PBE0@PBE run on ordered GaP₀.₂₅As₀.₇₅ in No. 38, -1.5% biaxial strain in the (001) plane finished: theoretical lowest direct bandgap = 2.334 eV; vs measured: GaP0.25As0.75 (alloy, F-43m): band gap = 1.72 eV (film, photoluminescence)
r²SCAN run on BaCaHfZrO6 in I-4, +1% biaxial strain in the (100) plane, other dimensions held finished: ΔE vs. the undeformed cell = 3.147 meV/atom, direction-averaged in-plane stress σip (positive for tension) = 3.967 GPa
GGA-PBEsol run on Ag₃AsO₄ in No. 218, on the lattice of Ag3PO4 finished: lowest q = 0 optical phonon frequency ν_opt (minus sign if imaginary) = -35.58 cm⁻¹
PBE0@PBE run on LuTaO₄ (lutetium tantalum oxide) in No. 115, at 1.5 GPa finished: theoretical lowest direct bandgap = 5.844 eV
DFT-LDA run on AsTaTe₄ in No. 65 finished: density of states within about 0.2 eV of the Fermi energy = 0.416 states/eV per atom
GGA-PBE run on ordered In₀.₅Ga₀.₅N in No. 115 finished: volume = 14.0 Å³/atom
GGA-PBEsol run on HfZrNbN₃ (hafnium zirconium niobium nitride) in No. 107 finished: lattice parameter a = 3.164 angstrom, c-axis lattice parameter = 13.47 angstrom, calculated density = 9.970 g/cc, average nearest-neighbor distance = 2.199 angstrom, d_min(N–first shell) = 2.146 angstrom, longest N–X distance (X = first-shell neighbor) = 2.340 angstrom
GGA-PBE run on Li7TaO6 in R3 (remark: doubtful: it includes the strain energy of another functional's geometry) finished: formation energy = -2.17 eV per atom
GW (G₀W₀@PBE) run on ordered Mg₀.₇₅Zn₀.₂₅O in No. 221, +1.2% uniaxial strain along [111] finished: theoretical lowest direct bandgap = 5.383 eV
PET-MAD-S 1.6 (machine-learned potential) run on ordered Mg₀.₅Hg₀.₅S in No. 160 (remark: without LO-TO splitting) finished: maximum zone-center phonon frequency (no LO-TO splitting) = 332 cm⁻¹
PET-OMat-S (machine-learned potential) run on NaErS2 in R-3m finished: volume = 22.5 Å³/atom; vs measured: volume = 22.37 Å³/atom (diffraction)
GGA-PBE run on Li2TaSbO6 in P4/m (remark: doubtful) finished: hole eff. mass (directional harmonic avg.) = 1.614 m0
MACE-MPA-0 (machine-learned potential) run on Ti₃VO₈ (titanium vanadium oxide) in No. 8, -0.5% biaxial strain in the (001) plane finished: volume = 11.7 Å³/atom
GGA-PBEsol run on MgO (magnesium oxide) in No. 216 finished: volume = 11.9 Å³/atom; vs measured: MgO (Fm-3m): volume = 9.35 Å³/atom (300 K, diffraction)
r²SCAN run on Pb3HfTi2O9 in Cmmm, at 3 GPa finished: theoretical lowest direct bandgap = 2.491 eV
GGA-PBEsol run on Cu₂FCl in No. 123, at 8 GPa finished: lattice parameter a = 3.340 angstrom, c-axis lattice parameter = 4.426 angstrom, calculated density = 6.107 g/cc, average nearest-neighbor distance = 2.213 angstrom, d_min(F–first shell) = 2.213 angstrom, longest F–X distance (X = first-shell neighbor) = 2.361 angstrom
GGA-PBEsol run on W₂TiSi₃ (tungsten titanium silicide) in No. 8 finished: formation energy = -0.39 eV per atom
HSE run on Pb2HfTiO6 in P4/mmm (remark: doubtful: the step to a band edge, which was taken from another method's bands, may not hold here) finished: theoretical energy band gap = 3.58 eV
GGA-PBE run on Ba₂SrZr₃O₉ (barium strontium zirconium oxide) in No. 38 finished: CBM effective mass = 0.53 m0
GGA-PBE run on 2H-WSSe finished: theoretical energy band gap = 0.80 eV; vs measured: WSSe (P3m1): optical gap = 1.9 eV (film, 1 layer, 0 K, photoluminescence)
GGA-PBEsol run on wurtzite CdTe in P63mc finished: theoretical lowest direct bandgap = 0.711 eV; vs measured: CdTe (P63mc): band gap = 1.47 eV (film, UV-Vis absorption)
PBE+D3(BJ) run on Cs₂Na₂OBr₂ in No. 139, on the lattice of Rb2Na2OBr2 finished: theoretical lowest direct bandgap = 0.725 eV
GGA-PBEsol run on orthorhombic Ta₃N₅, -3% biaxial strain in the (001) plane, other dimensions held finished: hole eff. mass (directional harmonic avg.) = 0.495 m0, ΔE vs. the undeformed cell = 49.49 meV/atom, direction-averaged in-plane stress σip (positive for tension) = -21.89 GPa
GGA-PBE run on ordered PbSe₀.₅Te₀.₅ in No. 123, +0.75% uniaxial strain along [110] finished: theoretical lowest direct bandgap = 0.264 eV; vs measured: unstrained PbSe0.5Te0.5 (alloy, Fm-3m): band gap = 0.3 eV (300 K, optical gap)